Computed values

Formula; Theory; ∂E_g/∂p [meV/GPa]; Calculated change in band gap per unit volumetric strain [eV]; Calculated volume deformation potential of the minimum direct band gap [eV]; Modulus of hydrostatic compression [GPa]; experimental value
1T-TiS2; r²SCAN+rVV10; -56.8; 1.84; 0.46; 32.4; bulk modulus 45.9 GPa (by x-ray diffraction under pressure)